DFT results

HfZrO4 (space group P21/m), -1.5% biaxial strain in the (010) plane
functional: DFT-PBEsol
mean electron effective mass: 0.82 m_e

SrCaZr2O6 (space group Imm2)
functional: SevenNet-l3i5 (machine-learned potential)
volume: 14 Å³/atom

YInSiMoS8 (space group I-4m2)
functional: PET-MAD-S 1.6 (machine-learned potential)
lowest optical phonon at the zone centre (negative if imaginary): -44.29 cm⁻¹

Zn2TiSnO6 (space group C2/m)
functional: DFT-PBE
lowest optical phonon at the zone centre (negative if imaginary): -191.6 cm⁻¹

Tl3Cu5O4 (space group Cm)
functional: MACE-MPA-0 (machine-learned potential)
formation energy: -0.5 eV/atom

karelianite (V2O3), no spin
functional: DFT-r2SCAN
calculated band gap: 0.0 eV
expt.: V2O3 (monoclinic, antiferromagnetic insulator, C2/c): band gap 0.75 eV (single crystal, optical conductivity)

NbSe2, 2D form, -0.5% biaxial strain in its plane
functional: PET-OMat-S (machine-learned potential)
remark: without LO-TO splitting
highest zone-center phonon frequency: 288 cm-1

HfZr2O6 (space group I4/mmm), at 6 GPa
functional: DFT-PBEsol
change in volume: -2.175 %

HfZrSi2O8 (space group Amm2), at 3 GPa
functional: PBE+D3(BJ)
volume: 11 Å³/atom

ScFeGe (space group P-62m), +1% biaxial strain in the (10-10) plane, other dimensions held
functional: DFT-PBE
density of states within about 0.2 eV of the Fermi level: 1.007 states/eV per atom
spin polarisation near the Fermi level: -47.38 %
largest spin moment on one atom: 2.107 μB
energy relative to the unstrained cell: 2.149 meV/atom
mean in-plane stress, positive in tension: 2.251 GPa
expt.: unstrained ScFeGe (hexagonal Fe2P-type, P-62m): ordered moment 0.53 μB (single crystal, for Fe, 4 K, single-crystal neutron diffraction)

GeS (space group F-43m)
functional: DFT-HSE06
remark: doubtful: it includes the strain energy of another functional's geometry
energy relative to the rocksalt structure: 294.4 meV/atom

Ta2Mo2Co11Ni (space group Amm2), -2.25% biaxial strain in the (001) plane
functional: DFT-PBEsol
density of states within about 0.4 eV of the Fermi level: 0.885 states/eV per atom
spin polarisation near the Fermi level: -4.79 %
largest spin moment on one atom: 0.226 μB
mean in-plane stress, positive in tension: -12.52 GPa

zinc blende GaN
functional: RPBE+D3
bulk modulus: 180 GPa
expt.: GaN (wurtzite, P63mc): bulk modulus 207 GPa (single crystal, X-ray diffraction)

orthorhombic tridymite (SiO2) (space group C2221), -1.2% biaxial strain in the (001) plane
functional: DFT-PBE
lattice constant a: 4.988 Å
lattice constant b: 8.816 Å
lattice constant c: 8.385 Å
density: 2.165 g/cm³
mean distance to the nearest neighbour: 1.620 Å
shortest distance from Si to its first shell of neighbours: 1.615 Å
expt.: SiO2 (C2221): a = 5.034, b = 8.755, c = 8.212 Å (diffraction, on the paper's own axes); unstrained SiO2 (α-tridymite, C2221): density 2.26 g/cm³ (natural mineral)

HfTaC2 (space group P4/mmm)
functional: PW91
density of states within about 0.2 eV of the Fermi level: 0.274 states/eV per atom
mean Fermi velocity: 7.810 10⁵ m/s

BiSbSe2Te (space group R3m)
functional: PBE+D3(BJ)
formation energy: -0.3 eV/atom

CuF2, sheet
functional: DFT-PBE
hole mass (harmonic mean over directions): 1.861 m_e
largest spin moment on one atom: 0.709 μB

MgSb2TiS6 (space group R3)
functional: DFT-PBEsol
mean electron effective mass: 1.21 m_e

Al3As2Sb (space group P3m1), +1.5% shear strain between [11-20] and [1-100]
functional: DFT-PBEsol
remark: doubtful
mean electron effective mass: 0.33 m_e

TiSn3S7Se (space group P3m1)
functional: DFT-HSE06
calculated smallest direct gap: 0.936 eV

VSn2S6 (space group P-3m1), +3% uniaxial strain along [0001], other dimensions held
functional: rev-vdW-DF2
density of states within about 0.2 eV of the Fermi level: 0.307 states/eV per atom
spin polarisation near the Fermi level: 89.53 %
largest spin moment on one atom: 1.133 μB
energy relative to the unstrained cell: 1.217 meV/atom
uniaxial stress, positive in tension: 0.792 GPa

rock-salt AgCl (space group Fm-3m), +1.6% uniaxial strain along [001]
functional: DFT-PBE
remark: without LO-TO splitting
highest zone-center phonon frequency: 100 cm-1
expt.: unstrained AgCl (Fm-3m): highest zone-centre phonon 119 cm⁻¹ (25 K, far-infrared reflection)

MgCd2SeTe2 (space group P3m1), -1.6% uniaxial strain along [1-100]
functional: DFT-PBEsol
remark: doubtful
static dielectric constant: 10

cubic perovskite TlGeI3
functional: DFT (LDA)
lowest optical phonon at the zone centre (negative if imaginary): -34.18 cm⁻¹

InGa3C3 (space group P-6m2)
functional: DFT-PBEsol
density of states within about 0.2 eV of the Fermi level: 0.290 states/eV per atom

LiSr2Fe3O6 (space group Fmmm)
functional: PBE+U
volume: 14 Å³/atom

Pb5Ge11 (space group P3m1), +3% biaxial strain in the (0001) plane
functional: DFT (LDA)
density of states within about 0.4 eV of the Fermi level: 0.208 states/eV per atom

MoPtNi (space group Imm2)
functional: DFT (LDA)
remark: without LO-TO splitting
highest zone-center phonon frequency: 236 cm-1

SrAl2HfO6 (space group P4/mmm), at 1.5 GPa
functional: DFT-PBE
volume: 10 Å³/atom

WMoTe4, sheet, -2.4% biaxial strain in its plane
functional: DFT-PBE
mean distance to the nearest neighbour: 2.725 Å
height between the outermost atoms: 3.696 Å
shortest distance from Te to its first shell of neighbours: 2.724 Å
longest distance from Te to its first shell of neighbours: 2.729 Å

TiNiSi2 (space group P4/mmm), +3% uniaxial strain along [001]
functional: DFT-PBEsol
lattice constant a: 3.741 Å
lattice constant c: 3.599 Å
density: 5.364 g/cm³
mean distance to the nearest neighbour: 2.596 Å
shortest distance from Ti to its first shell of neighbours: 2.596 Å
longest distance from Ti to its first shell of neighbours: 2.646 Å

VNbC2 (space group R-3m)
functional: DFT-PBE
density of states within about 0.2 eV of the Fermi level: 0.458 states/eV per atom
mean Fermi velocity: 4.688 10⁵ m/s